RbK2I3 in P-3m1; DSH; calculated smallest direct gap 6.623 eV
L10-ordered IrMn, +1.8% shear, axes [110] and [001]; PBEsol; density of states N(E) averaged over approximately EF ± 0.4 eV 0.976 states/eV per atom; ω_max(Γ) of the simulation cell 292.5 1/cm; maximum local spin moment 2.005 Bohr magnetons; energy relative to the unstrained structure 3.064 meV atom⁻¹; shear component of the stress tensor 4.306 GPa
BiSbO3 in Pna21, +1.5% uniaxial strain along [100]; PBEsol; calculated energy band gap 2.20 eV
Ge6SSeTe4 in P3m1, -3% biaxial strain in the (0001) plane; r²SCAN+rVV10; unit cell dimension a 3.946 Å; lattice parameter c 22.11 Å; density ρ 5.886 g/cm3; ⟨dNN⟩ 2.694 Å; minimum first-shell coordination distance d_min of Te 2.748 Å; longest Te bond length in the first coordination shell 2.753 Å
Ca4As2HBr in R-3m, using the Sr4As2HBr cell parameters; HSEsol; calculated smallest direct gap 2.422 eV
Y3LiCu2 in P4/mmm; PBEsol; intrinsic resistivity at 300 K 32.4 μΩ-cm
LaCuP in I41md; vdW-DF-cx; density of states N(E) averaged over approximately EF ± 0.2 eV 0.659 states/eV per atom
ordered Hf0.5Ti2.5WZn2 in I4/mmm; r²SCAN+D3(BJ); mean atomic volume 15.7 Å^3/atom
Co2PdPt5 in I4/mmm, uniaxially strained by +2.4% along [001]; MACE-MPA-0 (machine-learned potential); axial stress under uniaxial loading (tensile positive) 4.320 GPa
Ba2CdS3 in Immm; PBEsol (remark: doubtful); hole effective mass (harmonic mean over directions) 0.806 mₑ
Ti3N2O3 in Cmcm; PBEsol; formation energy -2.45 eV/atom
In5AlN3As3 in P3m1; PBEsol (remark: without LO-TO splitting); highest-frequency Γ mode without LO–TO splitting 524 1/cm
CdCN2 in I-42d; PBEsol; formation energy 0.09 eV/atom
PdCuIn4 in I422; PBEsol; ρλ figure of merit for c-axis transport 9.912 10⁻¹⁶ Ω m²; isotropic Poisson ratio (VRH) 0.383; vL (polycrystal) 3.628 km/s; transverse sound velocity vt of the polycrystalline aggregate 1.580 km/s; elastic Debye temperature θD 197.5 K
RhPt5 in Cmmm, +1.5% isotropic strain within the (010) plane; MACE-MPA-0 (machine-learned potential); energy relative to the unstrained structure 4.087 meV atom⁻¹; mean biaxial stress (tension positive) 2.683 GPa
L12 Fe3Ge; N12-SX; density of states N(E) averaged over approximately EF ± 0.2 eV 0.377 states/eV per atom; spin polarisation in the vicinity of the Fermi level -0.49 %; maximum local spin moment 2.552 Bohr magnetons; vs experiment: ordered moment = 2.2 μB (for Fe, magnetization and Mossbauer spectroscopy)